Calculated properties

* BeICl [C2/c]: r2SCAN+rVV10 shear modulus G 8.4 GPa, Young's modulus 20.5 GPa
* Na7Co3Al4O14 [C2/m]: HSE06 calculated bandgap 4.5 eV
* Cr2B3 [Cmcm], no spin: r2SCAN enthalpy of formation -0.3 eV atom⁻¹
* LuAsSe [P4/nmm]: rev-vdW-DF2 enthalpy of formation -1.4 eV atom⁻¹
* calcium ruthenium germanide CaRuGe [P4/nmm]: PBEsol enthalpy of formation -0.5 eV atom⁻¹
* radium lanthanum tantalum oxide Ra$_2$LaTaO$_6$ [C2/m]: GW (G₀W₀@r2SCAN) calculated bandgap 5.3 eV
* LiBiPd2O4 [P4/nmm]: r2SCAN total magnetic moment per atom 0.0 μB/atom
* ErPO4 [I41/amd]: PBEsol, quasi-harmonic to first order average α$_L$ (PBEsol, 300–1000 K) 5.6 ppm/K, PBEsol coefficient of linear thermal expansion (CLTE) at 300 K, averaged over the three axes 4.5 ppm/K, GGA-PBEsol mean Grüneisen coefficient at 300 K 0.83, PBEsol temperature derivative of pressure at constant volume at 300 K 2.00 MPa/K, a-axis thermal expansion coefficient at 300 K (PBEsol) 3.7 ppm/K, PBEsol linear thermal expansion coefficient along the b axis at 300 K 3.7 ppm/K [experimental value: linear thermal expansion coefficient 6 10⁻⁶/K (zircon, 293 to 1273 K, dilatometer)]
* half-Heusler ScAuSn [F$\bar{4}$3m]: r2SCAN volume per atom 22 Å³/atom [experimental value: volume 22.04 Å³/atom (diffraction)]
* PtTl [P63/mmc]: r2SCAN e-ph-limited resistivity at 300 K, minimised over current direction 5.61 μΩ-cm, electrical resistivity anisotropy ratio (max/min) 1.82, phonon-limited resistivity at 77 K from the Ziman formula (r2SCAN) 1.41 μΩ-cm, temperature coefficient of resistivity (TCR) due to electron-phonon scattering at 300 K, calculated with r2SCAN 0.342 % per K, Drude relaxation time at 300 K (r2SCAN) 20.1 fs, intraband plasma energy at the r2SCAN level 6.08 eV
* Mn$_2$SbI [R$\bar{3}$m]: r2SCAN+rVV10 total magnetic moment per atom 0.0 μB/atom
* KAg$_2$PS$_4$ [I$\bar{4}$2m]: DD-r2SCANH with spin-orbit coupling calculated bandgap 2.8 eV [experimental value: band gap 2.92 eV (powder, optical absorption edge)]
* L10 PtZn: r2SCAN with the coupling to phonons r2SCAN Sommerfeld coefficient 1.14 mJ/(mol K²)
* cubic cadmium peroxide [Pa$\bar{3}$]: G0W0 with spin-orbit coupling calculated bandgap 3.6 eV
* calcium platinum boride CaPt$_2$B$_2$ [C2/m], wavelength: 633, thickness: 10: PBEsol b* component in CIE L*a*b* color space -12, chroma 12, α$_{sol}$ (flat surface) 62 %, daylight transmittance at a film thickness of 10 nm 69 %, width of the hyperbolic energy window 0.57 eV, difference in %R between polarizations (λ = 633 nm) 8 points
* gallium rhodium oxide GaRhO$_3$ [R3c], temperature: 300: Boltzmann equation in r2SCAN average lattice thermal conductivity at 300 K (r2SCAN) 23.9 W/(m K), r2SCAN BTE phonon thermal conductivity κ$_{ph}$ in the direction of poorest heat conduction at 300 K 23.29 W/(m K), lattice thermal conductivity anisotropy ratio κ$_{max}$/κ$_{min}$ at 300 K (BTE, r2SCAN) 1.08, ⟨Γ/ω⟩ (phonon BTE, r2SCAN, 300 K) 1.1 %, ratio of coherence conductivity κ$_c$ to total lattice thermal conductivity κ$_L$ at 300 K (BTE with the r2SCAN functional) 1 %